Volume: calculated and measured

Rh18Zn10SnB8 (P4/mbm)
- calculated, r²SCAN: 12.32 Å³/atom
- measured: 12.20 Å³/atom (diffraction)

C12H18N2S4 (P21/c)
- calculated, r2SCAN+rVV10: 9.81 Å³/atom
- measured: 10.36 Å³/atom (293 K, diffraction)

Th3P4-type Zr3N4
- calculated, PBEsol: 10.76 Å³/atom
- calculated, PBE: 11.15 Å³/atom
- calculated, LDA: 10.54 Å³/atom
- calculated, PBE0: 10.94 Å³/atom
- calculated, r²SCAN: 11.11 Å³/atom
- measured: 10.94 Å³/atom (diffraction)

TiPO4 (Cmcm)
- calculated, PBEsol: 10.63 Å³/atom
- calculated, PET-OMAD-S (machine-learned potential): 10.62 Å³/atom
- calculated, PBE: 11.08 Å³/atom
- calculated, SOGGA11: 11.45 Å³/atom
- calculated, r²SCAN: 10.71 Å³/atom
- measured: 11.09 Å³/atom (diffraction)